With r2SCAN, we obtain for Mo3Rh2Pt2 in P-1 a bulk resistivity times mean free path along the axis where the product is largest of 14.6 ×10⁻¹⁶ Ω m².

Calculations on Mg2ZrPd9 in P4/mmm with r2SCAN yield a minimum magnesium–palladium bond distance d_min of 2.76 Å, a d_NN(Pd–Pd) of 2.78 Å and a minimum zirconium–palladium bond distance d_min of 2.80 Å.

With r²SCAN+U, we obtain for Mn3OF5 in Cm a hull distance of 45 meV/atom and a calculated density of 4.10 g/cm³.

Calculations on La2Mg3Rh2 in C2/m with r2SCAN yield a minimum magnesium–rhodium bond distance d_min of 2.71 Å and a minimum lanthanum–rhodium bond distance d_min of 2.95 Å.

With r2SCAN, we obtain for Bi2O3 in Pbcn a Bi 6s PDOS per atom integrated over occupied states of 1.7, a DOS-weighted average of E − E_VBM over occupied Bi 6s states of -8.37 eV, a Bi 6p PDOS per atom integrated over occupied states of 1.5, a DOS-weighted average of E − E_VBM over occupied Bi 6p states of -3.31 eV, an O 2p PDOS per atom integrated over occupied states of 5.0 and a DOS-weighted average of E − E_VBM over occupied O 2p states of -2.41 eV.

Calculations on C14H10O6U in C2/m with r²SCAN+rVV10 yield an atomic volume of 10.5 Å^3/atom. In the lab, C14H10O6U (C2/m) shows a volume of 11.34 Å³/atom (296 K, diffraction).

With r²SCAN+rVV10, we obtain for RbCu2(CN)3·H2O in P2_1/c a conduction-band effective mass along b of 0.92 mₑ, a c-axis electron effective mass of 1.2 mₑ and an effective electron mass along a* of 18 mₑ.

With r²SCAN shifted to the HSE06 gap, we obtain for LiSr3NbO6 in R-3c an optical absorption edge at 1 μm⁻¹ (direct transitions only) of 5.08 eV, a calculated offset of the absorption onset above the band gap of 0.19 eV, an optical absorption edge at 10 μm⁻¹ (direct transitions only) of 5.30 eV, an absorption coefficient at 589 nm from direct transitions of 0.00 per μm and an ideal PCE at 0.5 μm absorber thickness (direct transitions only) of 0.0 %.

With r2SCAN, we obtain for FePt5As in P4/mmm a minimum platinum–arsenic bond distance d_min of 2.54 Å, a minimum iron–platinum bond distance d_min of 2.76 Å and a d_NN(Pt–Pt) of 2.76 Å.

With r2SCAN, we obtain for BaAlPaO5 in C2/c a calculated band gap of 3.72 eV.

Calculations on Sr2IrSi in R3m with r²SCAN+rVV10 yield an average Bader volume per Sr atom of 35.5 Å^3, an average Bader volume per Ir atom of 34.3 Å^3 and an average Bader volume per Si atom of 18.7 Å^3.

With r2SCAN, we obtain for Ti3C in Immm an ε″ (interband, 0.5 eV) of 27, an ε″ (interband, 0.75 eV) of 23, an ε″ (interband, 1 eV) of 28, an ε″ (interband, 1.25 eV) of 25, an ε″ (interband, 1.5 eV) of 22 and an ε″ (interband, 2 eV) of 17.

Calculations on Cs3La2ErTe6 in C2/m with r²SCAN+rVV10 yield a minimum erbium–tellurium bond distance d_min of 3.09 Å, a minimum lanthanum–tellurium bond distance d_min of 3.23 Å and a minimum cesium–tellurium bond distance d_min of 3.77 Å.

Calculations on Sm2PdGa12 in P4/nbm with r2SCAN yield a d_NN(Ga–Ga) of 2.43 Å, a minimum palladium–gallium bond distance d_min of 2.54 Å and a minimum samarium–gallium bond distance d_min of 3.16 Å.

With r2SCAN, we obtain for TiIrPtAl in I-4m2 a Ti 3d PDOS per atom integrated over occupied states of 2.8, a titanium 3d band centre (filled states only, Fermi level at zero) of -3.13 eV, an Ir 5d PDOS per atom integrated over occupied states of 8.1, an iridium 5d band centre (filled states only, Fermi level at zero) of -3.63 eV, a Pt 5d PDOS per atom integrated over occupied states of 8.9 and a platinum 5d band centre (filled states only, Fermi level at zero) of -4.72 eV.

Calculations on ZnGeF4 in P-1 with r²SCAN+rVV10 yield a hole effective mass at 7° from the normal to the ac plane of 1.6 mₑ, a hole effective mass at 9 degrees from the direction perpendicular to the bc plane of 3.2 mₑ and a m* of holes at 8° from the c-axis of 9.9 mₑ.